Computed values

LDA gives orthorhombic PdNiGe2 (palladium nickel germanide) (Pmn21) (uniaxial strain ∥ [001]: -1%) a density of states within about 0.2 eV of the Fermi level of 0.322 states/eV per atom.

SevenNet-l3i5 (machine-learned potential) gives tetragonal Zr2TiSiO8 (I-4m2) a formation energy of -3.10 eV per atom.

WC predicts that a 2D form of Sn4SeS7 has a calculated band gap of 1.33 eV.

PBEsol gives tetragonal CrN (chromium nitride) (I4/mmm) (external pressure of 10 GPa) a volume of 8.2 Å³ per atom. In experiments on CrN (Fm-3m) at ambient pressure, the volume is 8.92 Å³/atom (diffraction).

PBE predicts that orthorhombic PtPd5Si3 (platinum palladium silicide) (Amm2) has a longest distance from Pt to its first shell of neighbours of 2.474 Å.

PET-MAD-S 1.6 (machine-learned potential) gives rhombohedral ScGaP2 (scandium gallium phosphide) (R-3m) a formation energy of -0.71 eV per atom.

PBEsol gives tetragonal Bi2O2Se (I4/mmm) (uniaxial strain ∥ [001]: -2.4%) (remark: without LO-TO splitting) a highest zone-center phonon of 432 cm⁻¹.

LDA gives TiSi (Cmmm) (-1% uniaxial strain along [001]) a density of states within about 0.2 eV of the Fermi level of 0.528 states/eV per atom, an energy relative to the unstrained cell of 0.934 meV/atom and a uniaxial stress, positive in tension of -1.973 GPa.

AM05 predicts that cubic MnSe (manganese selenide) (F-43m) (nonmagnetic calculation) has a calculated band gap of 0.00 eV. When MnSe (F-43m) is measured, the band gap is 3.4 eV (film).

GFN1-xTB (tight binding) gives monoclinic GeSi5N8 (Pm) (+2% [010] uniaxial strain, lateral dimensions fixed) a calculated band gap of 3.75 eV.

GFN1-xTB (tight binding) predicts that orthorhombic ScB5P6 (Amm2) (using the AlB5P6 cell parameters) (remark: doubtful: so small a gap may close between the k-points) has a calculated band gap of 0.03 eV.

GW (G0W0@PBE) gives cubic Ba2ZrTiO6 (barium zirconium titanium oxide) (Fm-3m) a calculated smallest direct gap of 3.796 eV.

PBEsol predicts that tetragonal ScGaN2 (scandium gallium nitride) (P4/mmm) (using the ScAlN2 cell parameters) has a shear modulus (Hill average) of 164.1 GPa, a Young's modulus (Hill average) of 406.8 GPa, an elastic constant C11 of 500.1 GPa, an elastic constant C12 of 126.0 GPa, an elastic constant C13 of 159.7 GPa and an elastic constant C33 of 454.9 GPa.

PBEsol predicts that orthorhombic Rb2PbO3 (rubidium lead oxide) (Cmcm) (remark: doubtful) has a hole mass (harmonic mean over directions) of 2.263 m_e.

PBE gives monoclinic Cd6Hg2MgZnTe10 (Pm) (under biaxial strain of -2% in the (001) plane) (remark: doubtful: the gap is so narrow that the bands may be inverted) a hole mass (harmonic mean over directions) of 0.097 m_e.

PET-OMAD-S (machine-learned potential) gives rhombohedral ScInO3 (scandium indium oxide) (R3c) (under biaxial strain of -1% in the (0001) plane) an energy relative to the unstrained cell of 2.303 meV/atom and a mean in-plane stress, positive in tension of -3.053 GPa.

PBE0 predicts that cubic SrTiO3 (under biaxial strain of -1% in the (110) plane) has a calculated band gap of 3.97 eV. As measured, unstrained SrTiO3 (cubic perovskite, Pm-3m) has a band gap of 3.2 eV.

r²SCAN gives cubic Li2O (lithium oxide) (Fm-3m) (external pressure of 3 GPa) a volume of 7.7 Å³ per atom. Measurements on Li2O (Fm-3m) at ambient pressure find a volume of 8.23 Å³/atom (diffraction).

PET-OMAD-S+D3(BJ) (machine-learned potential) predicts that CrO3 (Ama2) (-0.75% uniaxial strain along [001]) has a volume of 13.7 Å³ per atom. In experiments on unstrained CrO3 (Ama2), the volume is 14.71 Å³/atom (diffraction).

PBEsol gives TlAuNP (R3m) (at 3 GPa) a calculated band gap of 0.00 eV.

PBE predicts that hexagonal TaSiC2 (P63mc) has a volume of 12.5 Å³ per atom.

PBE+U predicts that Na2Ni3VO8 (Pc) has a lattice constant a of 5.848 Å, a lattice constant b of 4.991 Å, a lattice constant c of 12.62 Å and a β of the conventional cell of 115.6 °.

AM05 gives orthorhombic Pb3ZrNb2O9 (lead zirconium niobium oxide) (Cmmm) (under biaxial strain of +2.4% in the (001) plane) a density of states within about 0.4 eV of the Fermi level of 0.326 states/eV per atom.

HSE06@PBE gives monoclinic Sb2STe2 (Cm) (external pressure of 1.5 GPa) a calculated smallest direct gap of 0.375 eV.

PBEsol gives cubic Ag2SnCl6 (silver tin chloride) (Fm-3m) a hole mass (harmonic mean over directions) of 1.221 m_e.

LAK predicts that monoclinic Ga3Al3N5As (Cm) (+2% (010) biaxial strain, out-of-plane dimension fixed) has a density of states within about 0.4 eV of the Fermi level of 0.045 states/eV per atom.

vdW-DF-C09 predicts that a 2D form of InSe (indium selenide) (+1.2% equibiaxial in-plane strain) has a calculated band gap of 1.52 eV.

PBEsol predicts that hexagonal Li3N (lithium nitride) (P6/mmm) (under biaxial strain of +1% in the (0001) plane) has a calculated smallest direct gap of 1.273 eV.

SevenNet-l3i5 (machine-learned potential) gives B2 AlIr (Pm-3m) a volume of 13.7 Å³ per atom.

PBE predicts that tetragonal CsInHf2O6 (cesium indium hafnium oxide) (P4/mmm) has a volume of 14.3 Å³ per atom.

PBEsol predicts that Mn3Ga (Pm-3n) has a magnetic moment of 0.21 μB per atom. Experiment gives Mn3Ga (D0_22, I4/mmm) a saturation moment per atom of 0.1 μB.

rev-vdW-DF2 gives PbGeMo2Te6 (R3) (+3% biaxial strain in the (0001) plane) a density of states within about 0.2 eV of the Fermi level of 0.409 states/eV per atom, a spin polarisation near the Fermi level of 72.76 %, a largest spin moment on one atom of 1.913 μB, an energy relative to the unstrained cell of 11.26 meV/atom and a mean in-plane stress, positive in tension of 2.135 GPa.